## C4Ta3V [Pm-3m], no spin
r2SCAN meta-GGA results
elastic shear modulus: 229 GPa
tensile modulus: 558 GPa

## Mg2Rh2IrBi [P-3m1]
r2SCAN meta-GGA results
computed Eg: 0.0 eV

## Cu2KNbS4 [Pma2]
r2SCAN meta-GGA results
mass density: 3.16 g/cm3
decomposition energy (negative if stable): 8 meV/atom
cohesive energy per atom: 4.35 eV atom⁻¹

## Fe3O4 [Imma]
r2SCAN+U results
V/N: 11 Å³ per atom
experiment: Fe3O4 (Fd-3m): volume = 10.56 Å³/atom (diffraction)

## ThMnNi4 [Cccm]
r2SCAN meta-GGA results
mass density: 9.98 g/cm3
cohesive energy per atom: 4.99 eV atom⁻¹
electronic density of states at the Fermi level N(EF): 0.512 per eV per atom

## As2CsPtRb [Cmcm]
r2SCAN meta-GGA results
V/N: 32 Å³ per atom

## BiI3Li4Se2 [P3m1]
HSE06 hybrid DFT results
computed smallest direct band-gap energy Eg,dir: 1.80 eV

## AsIZn2 [I-42d]
r2SCAN+rVV10 results
V/N: 27 Å³ per atom

## KSe2Y [Fd-3m]
r2SCAN meta-GGA results
bulk modulus B0: 44 GPa

## CuHfIn [F-43m]
DFT (PBE) results
magnetic moment per atom: 0.0 Bohr magnetons per atom

## RaTe2 [I4/mcm]
r2SCAN+rVV10 results
V/N: 41 Å³ per atom

## Bi2S3 [Pnma]
r2SCAN+D4 results
mass density: 7.12 g/cm3
experiment: density = 6.78 g/cm³ (bismuthinite)